First-principles data

Experiment gives Ga2Te2Se (defect zincblende, vacancies without long-range order, F-43m) a band gap of 1.27 eV (optical transmission and reflectance). r2SCAN+rVV10 predicts that Ga2Te2Se (No. 9) has a theoretical band gap of 1.04 eV. hybrid DFT (HSE06) gives Ba2YbReO6 (No. 225) a theoretical band gap of 0.70 eV. hybrid DFT (HSE06) gives Ba2Ag2S3 (No. 12) a theoretical band gap of 2.15 eV. GW (G0W0 from r2SCAN) gives BiInTe (No. 62) a theoretical band gap of 1.04 eV. DFT (r2SCAN) predicts that ScZrRhZn (No. 99) has a theoretical band gap of 0.00 eV. hybrid DFT (HSE06) predicts that C12H15Cl3 (No. 2) has a theoretical band gap of 4.34 eV. hybrid DFT (HSE06) gives C6H6BiCl4N3 (No. 2) a theoretical band gap of 3.88 eV. hybrid DFT (HSE06) gives BaTb2Te4 (No. 62) (remark: 4f levels left out) a theoretical band gap of 1.34 eV. DFT (r2SCAN) predicts that UPH (No. 187) has a theoretical band gap of 0.00 eV. hybrid DFT (HSE06) predicts that Cs2InTiI6 (No. 12) has a theoretical band gap of 1.73 eV. hybrid DFT (HSE06) gives RbK2MnS4 (No. 121) a theoretical band gap of 1.94 eV. hybrid DFT (HSE06) predicts that K5Hg3F12 (P-62m) has a theoretical band gap of 0.00 eV. Experimentally, In2O3 (R-3c) has an optical gap of 3.7 eV (corundum (α)). hybrid DFT (HSE06) gives corundum-type In2O3 (R-3c) a theoretical band gap of 2.74 eV. hybrid DFT (HSE06) predicts that Ni2AuIn (No. 225) has a theoretical band gap of 0.00 eV. hybrid DFT (HSE06) gives Rb2Ni3InF12 (No. 166) a theoretical band gap of 0.00 eV. hybrid DFT (HSE06) gives Rb2ZrSiO5 (Pnma) a theoretical band gap of 5.31 eV. hybrid DFT (HSE06) gives Li2Ca3Cl8 (No. 64) a theoretical band gap of 6.94 eV. hybrid DFT (HSE06) predicts that K3Sr2UO6 (C2/m) has a theoretical band gap of 3.96 eV. hybrid DFT (HSE06) predicts that C18H20N4O8 (No. 2) has a theoretical band gap of 3.01 eV. r2SCAN+rVV10 gives HgCdF2 (R-3m) a theoretical band gap of 0.00 eV. DFT (r2SCAN) predicts that PuRh3C (No. 221) has a theoretical band gap of 0.00 eV. hybrid DFT (HSE06) gives LiSrTeI (No. 166) a theoretical band gap of 3.55 eV. DFT (r2SCAN) gives TlAc2PuO8 (P2/m) a theoretical band gap of 1.61 eV. hybrid DFT (HSE06) predicts that RbCuBeSe2 (Cmme) has a theoretical band gap of 2.85 eV.